compound  symmetry  system  experimental value  theory  remark  result
LiLaPtSn  F-43m  -  -  DFT-PBEsol  doubtful  average high-frequency dielectric constant 24.54; direction-averaged n(0) 4.954
Y4NS3  Cmmm  -  -  DFT-HSE06  -  heat of formation -2.1 eV per atom
gray tin (elemental tin)  -  at 1 gigapascals  Sn (Fd-3m) at ambient pressure: volume 34.19 Å³/atom (diffraction)  PET-OMAD-S (machine-learned potential)  -  average volume per atom 34 A^3/atom
ζ′-Au5Sn  -  -  -  WC  -  density of states within about 0.4 eV of the Fermi energy 0.285 states/eV per atom
CsBaGaCl6  P312  -  -  DFT-r2SCAN  -  CBM effective mass 0.87 mₑ
Cu2BrI  P42cm  -  -  r²SCAN+D3(BJ)  without LO-TO splitting  top zone-centre optical mode 305 cm^-1
WGaAl2  I4/mmm  -  -  DFT-PBEsol  doubtful: the cell is unstable against strain in DFT  elastic modulus C11 171.4 GPa; elastic modulus C12 203.1 GPa; elastic modulus C13 93.26 GPa; elastic modulus C33 284.6 GPa; elastic modulus C44 86.24 GPa
YNiAg  Cmcm  -  -  r²SCAN+rVV10  -  density of states within about 0.2 eV of the Fermi energy 0.562 states/eV per atom
CoPt4Ni  P4/mmm  -  -  DFT-r2SCAN  -  lowest zone-center optical phonon frequency (negative if imaginary) 60.91 cm^-1
gamma′-tetranickel nitride  -  -  -  DFT-HSE06  doubtful: the cells may be in different spin or electronic states, so their differences needn't come from the stated change  average volume per atom 10 A^3/atom
ordered In0.75Al0.25P0.5As0.5  Pmm2  -  -  DFT-r2SCAN  -  theoretical smallest direct gap 0.982 eV
GeSi5  P3m1  at 1.5 gigapascals  -  GLLB-SC  -  theoretical smallest direct gap 2.029 eV
TiWS2Te2  P-6m2  +1% uniaxial strain along [11-20]  -  r²SCAN+rVV10  -  largest local spin magnetic moment μ_spin 0.097 μ_B; E_strain 0.920 meV/atom; applied uniaxial stress (σ > 0 for tension) 1.351 GPa
CoTeI  Pmmn  +2.4% uniaxial strain along [100], other dimensions held  -  r²SCAN+rVV10  -  mean distance to the closest neighbouring atom 2.570 Å; shortest center-to-vertex distance in the I coordination polyhedron 2.612 Å; distance from iodine to the furthest atom in its first coordination sphere 2.612 Å
SnAgGe  F-43m  -  -  DFT-HSE06  -  density of states within about 0.2 eV of the Fermi energy 0.517 states/eV per atom
Ti2MoPd  P4/mmm  -  -  MACE-MPA-0 (machine-learned potential)  without LO-TO splitting  top zone-centre optical mode 263 cm^-1